Task: estimate the DFT-r2SCAN result for ZrSb2 (Pnma).
Answer: density 7.63 g/cm³, energy above competing phases 7 meV/atom, cohesive energy 4.22 eV/atom and states at Fermi level 0.18 per eV per atom

Task: estimate the DFT-r2SCAN result for monoclinic metaboric acid (HBO2) (Cc).
Answer: volume 6.9 Å³ per atom
In experiments on HBO2 (P21/c), the volume is 8.79 Å³/atom (183 K, diffraction).